HSEsol gives Co<sub>14</sub>LiO<sub>32</sub>RuSr<sub>8</sub> [Pm] a calculated E<sub>gap</sub> of 1.29 eV.

hybrid DFT (HSE06) predicts that AgCl<sub>4</sub>Ga [P-42c] has a volume of 32.9 Å³/atom.

DFT (PBEsol) gives Na3Pt [P63/mmc] (compare: elements) a PBEsol equilibrium volume of 23.57 Å³/atom and an energy of formation ΔE<sub>f</sub> (GGA-PBEsol) of 0.032 eV per atom.

r²SCAN+rVV10 predicts that hexagonal CdTe has a formation energy from the elements of -0.51 eV per atom. As measured, CdTe (F-43m) has a formation enthalpy of -24.3 kcal/mol (298 K).

r²SCAN+rVV10 predicts that the (001) surface of RbSrBi [P4/nmm] has a valence band maximum below the vacuum level of 2.73 eV.

DFT (r2SCAN) gives Ga<sub>16</sub>Ir<sub>7</sub>Sc<sub>6</sub> [Fm-3m] a formation energy from the elements of -0.70 eV per atom.

hybrid DFT (HSE06) predicts that PSi [Cmc2<sub>1</sub>] has a volume of 23.3 Å³/atom. When PSi (Cmc21) is measured, the volume is 20.64 Å³/atom (293 K, diffraction).

DFT (r2SCAN) gives Ba4CuNiTi2O12 [C2/m] an elastic shear modulus of 53 GPa and an E of 138 GPa.

r²SCAN+rVV10 gives As<sub>2</sub>Cu<sub>2</sub>Th [Pnma] a formation energy from the elements of -0.78 eV per atom.

DFT (r2SCAN) predicts that gamma′-Ni<sub>3</sub>Ti has a mass per unit volume of 8.16 g/cc, an atomization energy per atom of 5.11 eV per atom and a DOS at E<sub>F</sub> of 0.185 per eV per atom.

DFT (r2SCAN) gives LiAlAs [P-3m1] a formation energy from the elements of -0.60 eV per atom.

DFT (r2SCAN) predicts that a (1 1 0)-oriented Ca<sub>2</sub>O<sub>4</sub>Zr surface [Pbam] has an E<sub>surf</sub> of 1.27 J m⁻².

DFT (r2SCAN) gives Ni<sub>9</sub>ThY<sub>2</sub> [R-3m] a bulk elastic modulus of 147 GPa.

DFT (r2SCAN) predicts that NiAl32Sb32 [P-43m] has a net magnetic moment μ of 0.00 μB/atom.

DFT (r2SCAN) predicts that SrRuIn4 [Pmma] has a bulk elastic modulus of 61 GPa.

DD-r²SCANH with spin-orbit coupling predicts that MoSSe [P3m1] has a DD-r²SCANH E<sub>g</sub>(min. direct) − E<sub>g</sub>(fundamental) of 0.53 eV.

hybrid DFT (HSE06) predicts that ordered BeSe<sub>0.5</sub>S<sub>0.5</sub> [P6<sub>3</sub>mc] has a HSE06 hole effective mass along the lightest direction of 0.38 mₑ, a m<sub>h</sub>* in the heaviest direction (HSE06) of 1.58 mₑ, a minimum same-k energy spacing between the topmost valence band and the next near the valence band maximum in HSE06 of 0.13 eV and an assured m*<sub>DOS</sub>,h (HSE06) of 0.55 mₑ.

DFT (r2SCAN) gives HgMg<sub>31</sub>O<sub>32</sub> [Pm-3m] (spin polarisation off) a mass per unit volume of 4.03 g/cc and an atomization energy per atom of 5.13 eV per atom.

DFT (r2SCAN) gives B19 IrW [Pmma] a mass per unit volume of 20.99 g/cc, a decomposition energy (negative if stable) of -26 meV atom⁻¹, an atomization energy per atom of 7.85 eV per atom and a DOS at E<sub>F</sub> of 0.59 per eV per atom.

DFT (r2SCAN) predicts that a (1 0 2)-oriented GaGe<sub>5</sub>Sr<sub>10</sub> surface [I422] has an E<sub>surf</sub> of 0.64 J m⁻².

DFT (r2SCAN) predicts that O<sub>6</sub>Rb<sub>2</sub>SrTi<sub>2</sub> [I4/mmm] has an elastic shear modulus of 37 GPa and an E of 97 GPa.

DFT (r2SCAN) predicts that BiO<sub>4</sub>Y [I4<sub>1</sub>/a] has a mass per unit volume of 7.57 g/cc and an atomization energy per atom of 5.14 eV per atom.

r²SCAN+rVV10 predicts that the (001) surface of HfTe4 [P4/nbm] has an electron work function of 4.92 eV.

DFT (PBEsol) gives CdTe<sub>2</sub> [Pnnm] a bulk elastic modulus of 44 GPa.

r²SCAN+rVV10 predicts that a (1 -2 2)-oriented F<sub>2</sub>Mg<sub>3</sub>N<sub>2</sub>O<sub>2</sub>Se<sub>6</sub>Y<sub>6</sub> surface [P-1] has an E<sub>surf</sub> of 0.77 J m⁻².

r²SCAN+rVV10 gives Al<sub>3</sub>Ga<sub>2</sub>LiSe<sub>6</sub>Te<sub>2</sub> [C2] a mass per unit volume of 4.41 g/cc and an atomization energy per atom of 3.71 eV per atom.

r²SCAN+rVV10 predicts that S<sub>2</sub>SeY<sub>2</sub> [C2/c] has a formation energy from the elements of -2.32 eV per atom.

the study of doping limits (r²SCAN+rVV10, against HSE06's band edges) gives KBiS2 [R-3m] a p-type Fermi-level pinning energy above the valence-band maximum of 0.60 eV and an n-type pinning energy below the CBM of 0.12 eV.

r²SCAN+U predicts that LiMg<sub>3</sub>O<sub>16</sub>PTi<sub>7</sub> [P1] has a formation energy from the elements of -2.93 eV per atom.

r²SCAN+rVV10 gives BrCl<sub>6</sub>Mg<sub>2</sub>Rb<sub>3</sub> [I4/mmm] a formation energy from the elements of -2.24 eV per atom.

r²SCAN+rVV10 gives HgCd5Te6 [P31m] a net magnetic moment μ of 0.00 μB/atom.

DFT (r2SCAN) gives Hf2MnCo3 [R-3m] a mean E<sub>vac</sub> for a set of vacancies of 2.41 eV.